Computed values

At the PBEsol+SOC level, orthorhombic iron tetrachloride in Cmmm shows a maximum local spin moment of 1.774 μB and a magnitude of the largest atomic orbital magnetic moment of 0.071 μB.

At the GGA-PBEsol level, rhombohedral CsErS2 in R-3m shows a maximum local spin moment of 2.782 μB.

At the rVV10 level, Sn2MoSiO6 in R3 (remark: doubtful: two programs disagree under rVV10) shows a maximum local spin moment of 1.223 μB.

According to GGA-PBEsol, BaFeTeO6 in P312 has a maximum local spin moment of 1.631 μB.

As measured, unstrained Sr2MnO4 (K2NiF4 type, I4/mmm) has an ordered moment of 2.42 μB (for Mn, along c, neutron diffraction). According to HSE06, tetragonal Sr2MnO4 in I4/mmm (-1.2% isotropic strain within the (100) plane) (remark: not the ground state) has a maximum local spin moment of 2.633 μB, a strain energy of 3.544 meV/atom and a direction-averaged in-plane stress σip (positive for tension) of -3.810 GPa.

When unstrained NaMnSb (P4/nmm) is measured, the ordered moment is 4.08 μB (powder, for Mn, 24 K, neutron diffraction). According to LDA, NaMnSb in P4/nmm (-1.5% uniaxial strain along [100], other dimensions held) has a maximum local spin moment of 4.476 μB.

At the PBEsol+SOC level, rhombohedral Ce2PdZnO6 in R-3 shows a maximum local spin moment of 0.692 μB and a magnitude of the largest atomic orbital magnetic moment of 0.232 μB.

At the r²SCAN level, orthorhombic Cs2VI3F in Immm shows a maximum local spin moment of 2.459 μB.